First-principles data

germanium monophosphide (GeP) (No. 12), two-dimensional (2D) nanosheet, 2 layers by HSE06@PBE → valence band maximum below the vacuum level 5.16 eV
tantalum(V) oxide (Ta2O5) (No. 65) by PBEsol → volume 13.8 Å^3/atom; vs expt.: Ta2O5 (Pmmm): volume = 12.73 Å³/atom (diffraction)
rocksalt scandium mononitride (No. 225) by LDA → volume 10.9 Å^3/atom; vs expt.: volume = 10.94 Å³/atom (diffraction)
Al5P3Sb2 (No. 119), (100)-oriented surface, 8.1 Å film by r2SCAN → valence band maximum below the vacuum level 5.13 eV